{"compound": "InGa3N3Sb", "space_group": "#156", "system": "-2.4% isotropic strain within the (0001) plane", "method": "GFN1-xTB (tight binding)", "strain-induced change in total energy [meV per atom]": 10.98, "average in-plane stress (tensile positive) [GPa]": -5.290}
{"compound": "TiTa5Al2C4", "space_group": "#156", "method": "LDA", "near-Fermi-level density of states (DOS, window half-width ≈ 0.4 eV) [states/eV per atom]": 0.279}
{"compound": "HfGeO4", "space_group": "P-4m2", "method": "LDA", "conduction-band effective mass [m₀]": 0.23}
{"compound": "willemite-II Si3N4", "space_group": "#220", "method": "PW91", "calculated lowest direct bandgap [eV]": 4.221, "experiment": "Si3N4 (cubic spinel, Fd-3m): band gap 4.8 eV (powder, soft X-ray absorption and emission spectroscopy)"}
{"compound": "Cd4S3Te", "space_group": "#166", "method": "PET-OMAD-S (machine-learned potential)", "G_VRH [GPa]": 29.40, "aggregate Young's modulus Y (VRH) [GPa]": 77.52, "single-crystal elastic constant C11 [GPa]": 105.7, "single-crystal elastic constant C12 [GPa]": 50.41, "single-crystal elastic constant C13 [GPa]": 55.14, "single-crystal elastic constant C33 [GPa]": 108.3}
{"compound": "Ta5Si3", "space_group": "#193", "system": "in the unit cell of Mo5Si3", "method": "RPBE", "remark": "doubtful: the average over energy may be far from the value at the Fermi level itself, and can even change the other way", "near-Fermi-level density of states (DOS, window half-width ≈ 0.4 eV) [states/eV per atom]": 0.572}
{"compound": "NaYPb2O6", "space_group": "#123", "system": "P = 4 GPa", "method": "optB88-vdW", "V/N [Å³/atom]": 14.7}
{"compound": "zinc-blende GaBi", "system": "+1% [110] uniaxial strain, lateral dimensions fixed", "method": "PET-OMAD-S (machine-learned potential)", "strain-induced change in total energy [meV per atom]": 0.586, "σ (uniaxial, tension positive) [GPa]": 0.589}
{"compound": "ZrV3Si4", "space_group": "#6", "method": "PBE", "near-Fermi-level density of states (DOS, window half-width ≈ 0.2 eV) [states/eV per atom]": 0.789}
{"compound": "PbSe", "space_group": "#139", "method": "LDA (VWN)", "remark": "doubtful: it includes the strain energy of another functional's geometry", "total energy with respect to the NaCl-type structure [meV per atom]": 1.09}
{"compound": "Na3Sb", "space_group": "#25", "system": "uniaxial strain ∥ [010]: +1.6%", "method": "PBEsol", "remark": "doubtful", "near-Fermi-level density of states (DOS, window half-width ≈ 0.2 eV) [states/eV per atom]": 0.222, "mean carrier speed at the Fermi energy [10⁵ m/s]": 6.635}
{"compound": "Cd3ZnS2Se2", "space_group": "#6", "system": "+1.5% [010] uniaxial strain, lateral dimensions fixed", "method": "PBE", "conduction-band effective mass [m₀]": 0.09}
{"compound": "CaCr2B2O7", "space_group": "#167", "method": "r²SCAN", "largest atomic spin magnetic moment [μB]": 2.730}
{"compound": "TiFePt2Ni4", "space_group": "#47", "method": "PBEsol", "magnetic moment [Bohr magnetons per atom]": 0.63}
{"compound": "1T-TiSe2", "system": "-1% isotropic strain within the (0001) plane", "method": "PBE+D3(BJ)", "near-Fermi-level density of states (DOS, window half-width ≈ 0.2 eV) [states/eV per atom]": 0.320, "mean carrier speed at the Fermi energy [10⁵ m/s]": 4.398, "strain-induced change in total energy [meV per atom]": 1.974, "average in-plane stress (tensile positive) [GPa]": -1.368}
{"compound": "beta-Ge3N4", "space_group": "P63/m", "method": "LDA", "conduction-band effective mass [m₀]": 0.26}
{"compound": "B5P3As2", "space_group": "#160", "system": "(0001) in-plane biaxial strain of +3%, no out-of-plane cell relaxation", "method": "PBEsol", "conduction-band effective mass [m₀]": 0.34}
{"compound": "SnSi5Ge6", "space_group": "#156", "method": "HSE06", "calculated Eg [eV]": 0.33}
{"compound": "PbCaZrNbO6", "space_group": "F-43m", "method": "r²SCAN", "remark": "doubtful: it includes the strain energy of another functional's geometry", "E_form [eV per atom]": -2.83}
{"compound": "anatase-type SnO2", "method": "r²SCAN", "calculated Eg [eV]": 2.33, "experiment": "SnO2 (phase not stated): band gap 3.5 eV (before swift heavy ion irradiation)"}
{"compound": "WGeSi", "space_group": "#107", "method": "r²SCAN", "lowest zone-center optical phonon frequency (negative if imaginary) [cm-1]": 184.6}
{"compound": "AsNbSe4", "system": "two-dimensional crystal", "method": "HSE06", "calculated Eg [eV]": 0.00}
{"compound": "LaAs", "space_group": "#194", "system": "relaxed from the NiAs structure type", "method": "PBE", "E_form [eV per atom]": -1.37, "experiment": "LaAs (NaCl structure, Fm-3m): formation enthalpy -73 kcal/mol, or -1.58 eV/atom"}
{"compound": "NbZrO4", "space_group": "P4/mmm", "system": "+3.6% uniaxial strain along [110]", "method": "PBEsol", "a-axis lattice constant [angstrom]": 3.602, "lattice constant c [angstrom]": 4.932, "mass density [g/cc]": 6.446, "mean nearest-neighbour distance [angstrom]": 2.171, "shortest bond length from O to its first coordination sphere [angstrom]": 2.165, "distance from oxygen to the furthest atom in its first coordination sphere [angstrom]": 2.602}